Computed values

AgInSn in P3m1, trigonal (lattice parameters set to CuInSn values) was studied in DFT (PBE), where its calculated band gap equals 0.00 eV.
Within DFT (PBE), ZrHfO4 in P4/mmm is found to have an atomic volume of 10.9 Å3/atom.
Within PBE+U, elpasolite Rb$_2$NaCrF$_6$ is found to have a unit-cell parameter a of 8.592 Å. Experimentally, it has a = 8.418 Å (diffraction).
ZrSi$_2$C$_3$ in P3m1, trigonal was studied in SevenNet-0 (machine-learned potential), where its ΔH$_f$ equals -0.14 eV/atom.
Within r²SCAN+D3(BJ), SiCl$_3$ in C2/m, monoclinic is found to have a theoretical density of 1.975 g cm⁻³, a mean nearest-neighbor separation of 2.030 Å, a unit-cell parameter a of 6.193 Å, a unit-cell edge length b of 10.71 Å, a unit cell dimension c of 7.185 Å and a lattice parameter β (conventional cell) of 108.5 deg.
Within GFN1-xTB (tight binding), ordered Ge$_{0.25}$Si$_{0.75}$ in R3m, rhombohedral (+3% (0001) biaxial strain) is found to have an E$_{strain}$ of 19.88 meV per atom and an avg. in-plane stress (+ = tension) of 4.396 GPa.
Within SevenNet-l3i5 (machine-learned potential), PbZnSSe in P4/mmm, tetragonal (at 6 GPa) is found to have an atomic volume of 21.7 Å3/atom.
delta′-NbN was studied in PET-OMat-S (machine-learned potential), where its lowest zone-center optical phonon frequency (negative if imaginary) equals 184.0 1/cm.
Within DFT (PBE), NbAs in I4$_1$md, tetragonal (remark: without LO-TO splitting) is found to have a highest phonon wavenumber at q = 0 (without LO–TO splitting) of 258 1/cm. Measurements on NbAs (I41md) find a highest zone-centre phonon of 268.2 cm⁻¹ (non-centrosymmetric body-centred tetragonal (NbAs type), single crystal, 300 K, polarized micro-Raman).
CuAlO$_2$ in P4mm, tetragonal was studied in DFT (PBE), where its ΔH$_f$ equals -1.26 eV/atom.
Within DFT-LDA, Li$_2$CdSiSe$_4$ in I$\bar{4}$, tetragonal ((001)-plane biaxial strain: +2.4%, cell clamped out of plane) is found to have a calculated direct band gap of 2.297 eV.
LaFeO3 in Imma (at 3 GPa) was studied in DFT-LDA, where its density of states within about 0.2 eV of the Fermi energy equals 0.463 states/eV per atom, its spin polarisation of the electronic states near the Fermi level equals -66.17 % and its largest on-site spin moment equals 2.802 Bohr magnetons. Measurements on LaFeO3 (orthorhombic perovskite, Pnma) at ambient pressure find an ordered moment of 3.9 μB (for Fe).
Within PET-MAD-S 1.6 (machine-learned potential), PbCaF4 in R-3m (remark: without LO-TO splitting) is found to have a highest phonon wavenumber at q = 0 (without LO–TO splitting) of 399 1/cm.
Within DFT (PBEsol), CoSe in P6$_3$/mmc, hexagonal is found to have an atomic volume of 13.9 Å3/atom. In experiments on it, the volume is 15.12 Å³/atom (diffraction).
Within DFT (PBEsol), Mg$_5$Sn$_2$O$_7$ in C2/m, monoclinic is found to have a theoretical density of 4.524 g cm⁻³, a mean nearest-neighbor separation of 2.052 Å, a unit-cell parameter a of 11.01 Å, a unit-cell edge length b of 4.214 Å, a unit cell dimension c of 7.804 Å and a lattice parameter β (conventional cell) of 107.3 deg.
In$_2$PI in P$\bar{6}$m2, hexagonal (at 4 GPa) was studied in rev-vdW-DF2, where its unit-cell parameter a equals 3.975 Å, its unit cell dimension c equals 17.37 Å, its theoretical density equals 5.412 g cm⁻³, its mean nearest-neighbor separation equals 2.772 Å, its smallest first-neighbour distance of iodine equals 3.055 Å and its maximum first-shell I–neighbour separation r$_{max}$ equals 3.055 Å.
cubic perovskite BaPaO$_3$ was studied in DFT (PBEsol), where its incompressibility equals 122 GPa.
ScIn$_2$N$_3$ in P3m1, trigonal was studied in DFT-LDA (remark: doubtful), where its hole conductivity effective mass (directional harmonic mean) equals 0.710 m_0.
Within GFN1-xTB (tight binding), Ga4SbAs3 in P-43m (on the lattice of In4SbAs3) is found to have an incompressibility of 25 GPa.
ordered Sn$_{0.625}$Ge$_{0.375}$ in P$\bar{4}$3m, cubic was studied in DFT (PBEsol), where its atomic volume equals 30.1 Å3/atom.
Within MACE-MPA-0 (machine-learned potential), BaSnHf$_2$O$_6$ in P4/mmm, tetragonal is found to have an atomic volume of 14.6 Å3/atom.
HfMoCo$_4$ in F$\bar{4}$3m, cubic was studied in DFT (PBE), where its density of states within about 0.2 eV of the Fermi energy equals 1.721 states/eV per atom.
VZrCN in P4/mmm, tetragonal was studied in PET-OMat-S (machine-learned potential), where its ΔH$_f$ equals -0.88 eV/atom.
Within PET-MAD-S 1.6+D3(BJ) (machine-learned potential), Ruddlesden-Popper Sr2TiO4 in I4/mmm (+1.5% biaxial strain in the (100) plane) is found to have an E$_{strain}$ of 5.361 meV per atom and an avg. in-plane stress (+ = tension) of 4.144 GPa.
RbGaCuN$_2$ in P$\bar{4}$m2, tetragonal (uniaxial [001] strain of +2%) was studied in DFT-LDA, where its atomic volume equals 16.6 Å3/atom.
Ga$_2$PI in P3m1, trigonal was studied in rVV10, where its atomic volume equals 30.8 Å3/atom.
TaNbCN in P3m1, trigonal was studied in DFT (PBEsol), where its density of states within about 0.2 eV of the Fermi energy equals 0.396 states/eV per atom and its mean Fermi speed equals 4.626 10⁵ m/s.
hexagonal LiO in P6$_3$/mmc, hexagonal was studied in DFT (PBEsol), where its unit-cell parameter a equals 3.125 Å, its unit cell dimension c equals 7.558 Å, its theoretical density equals 2.383 g cm⁻³, its mean nearest-neighbor separation equals 1.787 Å, its smallest first-neighbour distance of oxygen equals 1.531 Å and its maximum first-shell O–neighbour separation r$_{max}$ equals 1.531 Å. Measurements on it find a = 3.142, c = 7.65 Å (experimental geometry quoted from Föppl) and a density of 2.297 g/cm³.
Zn$_3$As$_2$O$_8$ in C2/c, monoclinic was studied in DFT (PBE), where its atomic volume equals 14.9 Å3/atom. Measurements on Zn3As2O8 (P21/c) find a volume of 13.25 Å³/atom (diffraction).
MnFePd$_6$ in Fm$\bar{3}$m, cubic (+1.5% (001) biaxial strain) was studied in r2SCAN meta-GGA, where its density of states within about 0.2 eV of the Fermi energy equals 0.632 states/eV per atom and its largest on-site spin moment equals 4.108 Bohr magnetons.
Within DFT-LDA, BiFe$_2$AlO$_6$ in R3, rhombohedral (+2.4% [1$\bar{1}$00]/[0001] shear strain) is found to have a net magnetic moment μ of 0.00 μB/atom.
A 2D slab of Y$_2$C$_2$IBr (uniaxial strain of +2% parallel to the shortest primitive vector) was studied in DFT (PBEsol) (remark: doubtful), where its work function equals 4.57 eV.